{"compound": "CsSrPSe2S2", "space_group": "Pnma", "method": "r²SCAN+rVV10", "V/N [Å3/atom]": 29.8}
{"compound": "Cu2 Li1 O4 Tm1", "space_group": "No. 2", "method": "DFT-r2SCAN", "remark": "4f moments left out", "site magnetic moment (max.) [μB]": 0.65, "magnetization [T]": 0.00, "ferromagnetic stabilization energy relative to the lowest competing magnetic order [meV per magnetic atom]": -7}
{"compound": "Bi2 Te3", "space_group": "No. 12", "lab value": "Bi2 Te3 (R-3m): volume 33.95 Å³/atom (diffraction)", "method": "r²SCAN+rVV10", "V/N [Å3/atom]": 35.4}
{"compound": "Ga3AsS2", "space_group": "P3m1", "method": "r²SCAN, averaged at 300 K", "average effective mass of holes [m0]": 0.54}
{"compound": "Nb1 S1 Se1", "space_group": "No. 8", "system": "wavelength: 550, thickness: 200", "method": "DFT-r2SCAN", "lowest plasma energy ħω_p over all polarisations [eV]": 0.64, "ratio of the second-largest to the largest principal plasma energy": 0.52, "optical reflectance for 550 nm light [%]": 42, "LSPR quality factor −ε′/ε″ (λ = 550 nm)": 0.04, "L* value": 70, "CIELAB a*": 0.00}
{"compound": "Bi1 I1 O2 Sr1", "space_group": "No. 63", "method": "DFT-HSE06", "electronic dielectric constant": 4.31, "frequency of the lowest-lying optic mode at the zone centre [cm-1]": 49, "highest zone-centre vibrational frequency including the LO shift [cm-1]": 578}
{"compound": "Hf1 Pb2 S4", "space_group": "No. 64", "method": "r²SCAN+rVV10", "minimum optical vibrational frequency [cm-1]": -88, "highest zone-centre vibrational frequency including the LO shift [cm-1]": 431}
{"compound": "N3 O1 P2 Tl1", "space_group": "No. 46", "method": "DFT-r2SCAN", "computed energy gap [eV]": 3.68}